Computed values

DFT-r2SCAN gives La6CoIn2 in P-62m a mean atomic volume of 30.8 A^3/atom.
r2SCAN+rVV10 predicts that monoclinic AgSn3Te4 in P2/c has a mean atomic volume of 29.4 A^3/atom.
DFT-r2SCAN gives triclinic Ag24Mg7TiF48 in P-1 a mean atomic volume of 13.3 A^3/atom.
DFT-r2SCAN predicts that orthorhombic Ca2LaCd3 in Cmmm has a mean atomic volume of 28.8 A^3/atom.
DFT-r2SCAN predicts that Cu2GeTe3 in Cc has a mean atomic volume of 26.8 A^3/atom.
r2SCAN+U predicts that orthorhombic Fe2Mo3O12 in Pbcn has a mean atomic volume of 16.6 A^3/atom.
r2SCAN+rVV10 predicts that monoclinic Ba8Bi4O17 in Cm has a mean atomic volume of 17.7 A^3/atom.
DFT-r2SCAN gives zincospiroffite (Zn2Te3O8) a mean atomic volume of 14.8 A^3/atom. Experiment gives it a volume of 14.82 Å³/atom (diffraction).
HSEsol predicts that tetragonal Al32Si16Te15Se in P-4 has a mean atomic volume of 25.7 A^3/atom.
r2SCAN+U+rVV10 gives Ruddlesden-Popper K3Mn2F7 a mean atomic volume of 15.5 A^3/atom.
DFT-r2SCAN gives rhombohedral PdRhO2 in R-3m a mean atomic volume of 12.0 A^3/atom.
DFT-r2SCAN predicts that La2GaP in Cmcm has a mean atomic volume of 28.6 A^3/atom.
r2SCAN+rVV10 predicts that trigonal BaSr2O3 in P-3m1 has a mean atomic volume of 18.2 A^3/atom.
r2SCAN+rVV10 gives trigonal Sn2As2Te5 in P-3m1 a mean atomic volume of 29.4 A^3/atom.
HSE06+D3 gives α-CdP2 a mean atomic volume of 22.4 A^3/atom. When it is measured, the volume is 23.07 Å³/atom (diffraction).
DFT-r2SCAN gives BeGeAs2 in I-42d a mean atomic volume of 19.8 A^3/atom.